{"formula": "Cd3Te2Cl2", "sg": "I213, cubic", "xc": "PBEsol+D3", "volume [Å³ per atom]": 25.1}
{"formula": "OsSrK2O6", "sg": "Fm-3m, cubic", "xc": "r2SCAN", "electron effective mass [electron masses]": 0.88}
{"formula": "SnSi4Ge3C2", "sg": "Imm2, orthorhombic", "xc": "r2SCAN", "mean distance from C to its 4 nearest neighbours [Å]": 2.046}
{"formula": "α-trisilicon tetranitride", "case": "biaxially strained by +3% in the (11-20) plane", "xc": "r2SCAN", "energy relative to the unstrained cell [meV/atom]": 28.15, "mean in-plane stress, positive in tension [GPa]": 14.01}
{"formula": "SnPt2Y", "sg": "Fm-3m, cubic", "xc": "r²SCAN+SOC", "formation energy [eV per atom]": -0.88}
{"formula": "Ga5N2As3", "sg": "R3m", "case": "on the lattice of Ga5N2P3", "xc": "BEEF-vdW", "density of states within about 0.2 eV of the Fermi level [states/eV per atom]": 0.064}
{"formula": "BiAl4InSb4", "sg": "Cm, monoclinic", "xc": "PET-MAD-S 1.6+D3(BJ) (machine-learned potential)", "lowest optical phonon at the zone centre (negative if imaginary) [cm⁻¹]": 40.50}
{"formula": "Sc4Ba3O9", "sg": "R-3, rhombohedral", "xc": "MACE-MPA-0 (machine-learned potential)", "elastic constant C44 [GPa]": 40.63, "Poisson's ratio (Hill average)": 0.279, "longitudinal speed of sound in a polycrystal [km/s]": 6.285, "transverse speed of sound in a polycrystal [km/s]": 3.479, "elastic Debye temperature [K]": 469.5}
{"formula": "ZnWTa2", "sg": "P4/mmm, tetragonal", "xc": "r2SCAN", "theoretical band gap [eV]": 0.00}
{"formula": "PtSnHfS6", "sg": "P312, trigonal", "xc": "vdW-DF", "formation energy [eV per atom]": -0.89}
{"formula": "Ni3N", "sg": "P-6m2", "case": "on the lattice of Mn3N", "xc": "r2SCAN", "magnetic moment [μB per atom]": 0.17}
{"formula": "chalcopyrite silver aluminum disulfide", "case": "biaxially strained by +2.4% in the (110) plane", "xc": "HSE06", "theoretical band gap [eV]": 3.07, "experimental value": "unstrained AgAlS2 (I-42d): band gap = 3.13 eV (single crystal, room-temperature gap)"}
{"formula": "Rh2Ta", "sg": "Cmcm, orthorhombic", "case": "-3.6% biaxial (010) strain at constant perpendicular cell length", "xc": "PBEsol", "remark": "without LO-TO splitting", "highest zone-center phonon [cm⁻¹]": 268}
{"formula": "Ti4Te3Se", "sg": "C2, monoclinic", "xc": "PBEsol", "remark": "without LO-TO splitting", "highest zone-center phonon [cm⁻¹]": 286}
{"formula": "GdFe2", "sg": "F-43m", "xc": "HSE06", "remark": "doubtful", "lowest optical phonon at the zone centre (negative if imaginary) [cm⁻¹]": -27.79}
{"formula": "CuPdHfY", "sg": "F-43m, cubic", "xc": "r²SCAN+D3(BJ)-ATM", "density of states within about 0.2 eV of the Fermi level [states/eV per atom]": 0.681, "mean Fermi velocity [10⁵ m/s]": 3.883}
{"formula": "rock-salt indium(III) phosphide", "case": "-1.5% uniaxial deformation along [111]", "xc": "GFN1-xTB (tight binding)", "volume [Å³ per atom]": 20.0, "experimental value": "unstrained InP (F-43m): volume = 25.41 Å³/atom (diffraction)"}
{"formula": "Pt5Rh", "sg": "C2/m, monoclinic", "case": "+3.6% uniaxial deformation along [100]", "xc": "SevenNet-0 (machine-learned potential)", "volume [Å³ per atom]": 15.5}
{"formula": "Sc4AsSbPBi", "sg": "P2/m, monoclinic", "xc": "r²SCAN+rVV10", "remark": "doubtful: it includes the strain energy of another functional's geometry", "formation energy [eV per atom]": -1.21}
{"formula": "MgCdSSe", "sg": "Pmm2", "xc": "r2SCAN", "volume [Å³ per atom]": 25.7}
{"formula": "AlIrTaLi", "sg": "F-43m, cubic", "xc": "PBEsol", "hole mass (harmonic mean over directions) [m_e]": 0.272, "shear modulus (Hill average) [GPa]": 106.5, "Young's modulus (Hill average) [GPa]": 269.5, "elastic constant C11 [GPa]": 280.6, "elastic constant C12 [GPa]": 147.2}
{"formula": "manganese aluminum germanide (MnAlGe)", "sg": "Pnma, orthorhombic", "case": "at the lattice parameters of MnAlSi", "xc": "HSEsol", "theoretical smallest direct gap [eV]": 2.119}
{"formula": "Au3RbGe", "sg": "R3m, rhombohedral", "xc": "HSE06", "highest zone-centre vibration of the computed cell [cm⁻¹]": 205.4}
{"formula": "NbRh3Ge2", "sg": "P4/mmm", "xc": "PBEsol", "remark": "without LO-TO splitting", "highest zone-center phonon [cm⁻¹]": 222}
{"formula": "Ag3SrSi2", "sg": "P6/mmm, hexagonal", "xc": "vdW-DF2", "formation energy [eV per atom]": 0.07}
{"formula": "Zn2BeMnO4", "sg": "I-42m, tetragonal", "case": "-2.4% uniaxial deformation along [110]", "xc": "PBEsol", "largest spin moment on one atom [μB]": 4.003, "energy relative to the unstrained cell [meV/atom]": 2.652, "uniaxial stress, positive in tension [GPa]": -3.302}
{"formula": "ZrSc3O", "sg": "Pm-3m, cubic", "xc": "PET-OMAD-S (machine-learned potential)", "longitudinal speed of sound in a polycrystal [km/s]": 5.338, "transverse speed of sound in a polycrystal [km/s]": 2.654, "elastic Debye temperature [K]": 339.0}
{"formula": "Mo3TiC2P2", "sg": "P3m1, trigonal", "xc": "PBEsol", "formation energy [eV per atom]": -0.54}
{"formula": "Mo2MgO4", "sg": "Fd-3m, cubic", "case": "at a pressure of 6 GPa", "xc": "PET-OMAD-S (machine-learned potential)", "volume [Å³ per atom]": 10.6}
{"formula": "Al3Ru2", "sg": "I4/mmm, tetragonal", "xc": "HSEsol", "theoretical band gap [eV]": 0.00}
{"formula": "SnHgAg2S2Se2", "sg": "Fmm2, orthorhombic", "xc": "r2SCAN", "remark": "without LO-TO splitting", "highest zone-center phonon [cm⁻¹]": 315}
{"formula": "MnFr2I2Cl4", "sg": "I4/mmm, tetragonal", "case": "biaxially strained by +0.5% in the (001) plane", "xc": "HSEsol", "theoretical band gap [eV]": 0.83}